crystal; space group; case; functional; remark; result; measured
In2AlSb3; P3m1, No. 156; -; DFT (LDA); -; calculated band-gap energy 0.2 eV; -
silver(I) sulfide (Ag2S); Cmcm, No. 63; -; DFT (LDA); -; atomic volume 18 Å³/atom; Ag2S (P21/c): volume = 18.95 Å³/atom (diffraction)
2H-tungsten(IV) selenide; -; -0.75% biaxial strain in the (0001) plane; GFN1-xTB (tight binding); -; atomic volume 19 Å³/atom; unstrained WSe2 (P63/mmc): volume = 20.26 Å³/atom (diffraction)
ZrGe2SiO8; Cmmm, No. 65; -; MACE-MPA-0+D3(BJ) (machine-learned potential); -; atomic volume 10 Å³/atom; -
SrCaRu2O6; I-42m; -0.5% biaxial strain in the (001) plane; DFT-PBE; -; calculated band-gap energy 0.0 eV; -
alpha-Ga2O3; R-3c; -1.2% biaxial strain in the (0001) plane; DFT-PBEsol; -; "total energy per atom referenced to zero strain 4.122 meV per atom; mean in-plane normal stress in the tension-positive convention -5.726 GPa"; -
HfGeSi2O8; Imm2, No. 44; -2% biaxial strain in the (001) plane; DFT-PBEsol; -; calculated Eg^dir 2.752 eV; -
chalcopyrite AIS; I-42d, No. 122; -; DFT-r2SCAN; -; atomic volume 25 Å³/atom; volume = 24.16 Å³/atom (diffraction)
Zn2Cd2SeTe3; R3m, No. 160; -2.4% biaxial strain in the (0001) plane; DFT-PBE; -; atomic volume 30 Å³/atom; -
Si2GeSn; P3m1, No. 156; +1.5% biaxial strain in the (0001) plane; PET-OMAD-S (machine-learned potential); -; atomic volume 25 Å³/atom; -
Ti3C2Cr; P63/mmc, No. 194; -; WC; -; "electronic density of states near the Fermi level (within about 0.4 eV) 0.531 states/eV per atom; spin polarization near the Fermi level 6.08 %; largest local magnetic moment (spin contribution) 2.471 μB"; -
InCuO; Cmme; -; PW91; -; atomic volume 18 Å³/atom; -
Au3Ag2Sn; C2/m; -2.4% biaxial strain in the (001) plane; DFT (LDA); doubtful; total energy per atom referenced to zero strain 16.70 meV per atom; -
BaAlGe; P-6m2, No. 187; -; PET-OMAD-S (machine-learned potential); -; wavenumber of the lowest-lying optical phonon at the Brillouin zone centre (negative if imaginary) 40.17 1/cm; -
MnFe2Ni9; P-3m1, No. 164; -0.75% uniaxial strain along [1-100]; DFT-PBEsol; -; atomic volume 11 Å³/atom; -
GeSiN2O; Cm, No. 8; -2.25% biaxial strain in the (001) plane; HSE06@PBE; -; calculated band-gap energy 5.2 eV; -
HgTe; F-43m; +0.8% uniaxial strain along [110]; MACE-MPA-0 (machine-learned potential); -; wavenumber of the lowest-lying optical phonon at the Brillouin zone centre (negative if imaginary) 94.88 1/cm; -
Pd5AuSn2; Amm2, No. 38; -; DFT (LDA); -; calculated band-gap energy 0.0 eV; -
CaCu2ZrS4; Pc; +3.6% biaxial strain in the (100) plane, other dimensions held; DFT-PBEsol; -; "average nearest-neighbor distance 2.377 angstrom; shortest Zr–neighbor distance in the first coordination shell 2.534 angstrom; maximum first-shell bond length around zirconium 3.015 angstrom"; -
ZrSn3O6; P4/mmm; -; DFT (LDA); -; calculated Eg^dir 1.742 eV; -
Mn3Ni9Ga4; P4/mmm, No. 123; -1.6% biaxial strain in the (001) plane; PET-OMat-S (machine-learned potential); -; "total energy per atom referenced to zero strain 2.488 meV per atom; mean in-plane normal stress in the tension-positive convention -2.127 GPa"; -
TaVN2; Pmm2, No. 25; -; revPBE; -; atomic volume 10 Å³/atom; -
W3SnS7Se; P3m1, No. 156; -; rev-vdW-DF2; -; "volumetric mass density 6.976 g cm⁻³; average nearest-neighbor distance 2.472 angstrom; unit-cell parameter a 3.290 angstrom; unit-cell edge length c 24.73 angstrom; Sn-site bond length averaged over the 6 nearest neighbours 2.529 angstrom"; -
Cu2ZnSnO4; P4mm, No. 99; at 3 GPa; r2SCAN+D3(BJ); -; atomic volume 13 Å³/atom; -
HfNb3N4; R-3m, No. 166; at 8 GPa; DFT-PBEsol; -; atomic volume 10 Å³/atom; -
Sc2NbCo5B2; P4/mbm, No. 127; -; DFT-PBE; -; "unit-cell parameter a 8.762 angstrom; unit-cell edge length c 3.077 angstrom"; -
AlCu; Cmmm, No. 65; -; MACE-MPA-0 (machine-learned potential); -; ΔEf 0.0 eV atom⁻¹; AlCu (η2, C2/m): formation enthalpy = -39.9 kJ/mol
BaMoO3; Cmcm, No. 63; -; DFT-PBEsol; -; ΔEf -2.3 eV atom⁻¹; BaMoO3 (Pm-3m): formation enthalpy = -289 kcal/mol (298 K)
GeWO5; Pmc21, No. 26; on the lattice of SnWO5; DFT-PBEsol; -; "average nearest-neighbor distance 1.873 angstrom; Ge-site bond length averaged over the 6 nearest neighbours 2.036 angstrom"; -
Cr3B4; Immm, No. 71; +1.5% biaxial strain in the (100) plane; DFT-PBEsol; -; "electronic density of states near the Fermi level (within about 0.2 eV) 0.651 states/eV per atom; total energy per atom referenced to zero strain 6.728 meV per atom; mean in-plane normal stress in the tension-positive convention 9.796 GPa"; -
wurtzite magnesia; -; +4.5% shear strain between [11-20] and [1-100]; rigid-ion Morse (force field); -; "total energy per atom referenced to zero strain 2.101 meV per atom; shearing stress (τ) 1.243 GPa"; -
Pt2Al; P63/mmc; -; EAM (force field); doubtful: it relaxed to a cell whose proportions differ from the given one's by over 8%; "polycrystalline shear modulus in the Voigt-Reuss-Hill approximation 17.58 GPa; Young's modulus (Voigt–Reuss–Hill average) 50.81 GPa; VRH Poisson's ratio 0.446; polycrystalline longitudinal elastic wave velocity vl 3.459 km/s; transverse acoustic velocity vT in polycrystalline form 1.084 km/s; ΘD (elastic) 147.6 K"; -